Simulation summary

Calculations on La3CuO [Cmcm, no. 63] with r2SCAN meta-GGA (remark: the magnetic order is undecided) yield a largest atomic moment of 0.06 μB, a magnetisation of 0.06 T and a size of the spin polarisation at Fermi level of 3 %.

With r²SCAN0, we obtain for ScZrNbSi3O12 [I41md, no. 109] a net moment of 0.00 μB per atom.

Calculations on HfZn [Pm-3m, no. 221] with RPA on RPBE's orbitals, for r²SCAN's lowest face yield a surface energy by the RPA of 2.05 J/m².

Calculations on YCoGe2 [Cmcm, no. 63] with r2SCAN meta-GGA yield a net moment of 0.00 μB per atom.

With OFR2, we obtain for Hf9N4S8 [P-3m1, no. 164] a net moment of 0.00 μB per atom.

With r²SCAN+rVV10, we obtain for Y3AlC3 [P63/m, no. 176] a shear modulus of 75 GPa and a Young's modulus of 185 GPa.

With HSE06 hybrid DFT, we obtain for B3AsO6 [Cc] a computed band gap of 6.69 eV.

With r²SCAN+rVV10, we obtain for GeTa2Te4 [Pnnm, no. 58] a volume of 25.9 Å³ per atom.

With r²SCAN+rVV10, we obtain for AcOI [P4/nmm, no. 129] a shear modulus of 23 GPa and a Young's modulus of 55 GPa.

With r2SCAN meta-GGA, we obtain for Zr2AsO2 [P-3m1, no. 164] a bulk modulus of 168 GPa.

With r2SCAN meta-GGA, we obtain for the (301) surface of RePt8 [I4/mmm] a surface energy of 1.77 J/m².

With r2SCAN meta-GGA, we obtain for AcNi5 [P6/mmm, no. 191] (elements: metals) (remark: another defect is cheaper) an energy of the cheapest swap of two unlike atoms of 5.80 eV.

With r2SCAN meta-GGA, we obtain for the (11-2) facet of AgPd7O12 [P2/m, no. 10] a surface energy of 1.29 J/m².

Calculations on HfV10O27 [P1, no. 1] with HSE06 hybrid DFT yield an energy of formation of -2.44 eV per atom.

Calculations on Ca2LaYGa2O8 [P21/m] (ion: Mn2+) with a hybrid's calculation of manganese's light (HSE06 ΔSCF on r²SCAN+U's structure, scaled to measurement) yield an energy of Mn²⁺'s emission of 1.8 eV.

With r²SCAN+rVV10, we obtain for P4O6S [P21/c] a shear modulus of 6 GPa and a Young's modulus of 16 GPa.

With r2SCAN meta-GGA, we obtain for Zn3Co4N5 [I-4m2, no. 119] a volume of 11.2 Å³ per atom.

Calculations on CsSc4FeOsTe2 [Cmmm, no. 65] with r2SCAN meta-GGA (remark: the magnetic order is undecided) yield a largest atomic moment of 1.60 μB, a magnetisation of 0.00 T, a size of the spin polarisation at Fermi level of 0.00 % and a lead of parallel spins over the best other order of -1 meV per magnetic atom.

Calculations on the (0001) facet of Sr6Cd2As2S5 [R-3m, no. 166] with r²SCAN+rVV10 yield a surface energy of 0.68 J/m².

Calculations on Heusler Ru2VGa with r2SCAN meta-GGA yield a volume of 13.3 Å³ per atom.

With HSE06 hybrid DFT, we obtain for MgNiF6 [R-3, no. 148] a computed band gap of 4.18 eV.

Calculations on KLaTeSe [R3m, no. 160] with r²SCAN+rVV10 yield a net moment of 0.00 μB per atom.

Calculations on Fe2(TeO3)3 [Pnma] with r2SCAN meta-GGA yield an energy of formation of -1.27 eV per atom.

With HSE06, as a correction to r²SCAN+rVV10, we obtain for the (101) facet of Bi2In4S9 [P21/m, no. 11] an ionisation energy by HSE06 of 5.64 eV and an electron affinity by HSE06 at the most stable face of 3.11 eV.